Calculated properties

With HISS, we obtain for orthorhombic GeSi5C6 (Pmm2) (constrained to the SnSi5C6 lattice) a calculated smallest direct gap of 2.700 eV. Calculations on orthorhombic In4PAsSb2 (Pmm2) (at 3 GPa) with r²SCANh yield a calculated smallest direct gap of 0.756 eV. With HSE06, we obtain for CuPt-ordered InAlP2 (R3m) (-3% biaxial strain in the (0001) plane) a calculated smallest direct gap of 2.401 eV, an E_strain of 23.46 meV atom⁻¹ and a ⟨σ_∥⟩ (tension positive) of -5.549 GPa. Experimentally, In0.5Al0.5P (zincblende random alloy, F-43m) has a smallest direct gap of 2.6 eV (film, low-temperature optical absorption). Calculations on tetragonal Si3Ge2Sn (I-4m2) (ε = +2.4% along [001], all other strain components zero) with B3LYP yield a calculated smallest direct gap of 1.372 eV.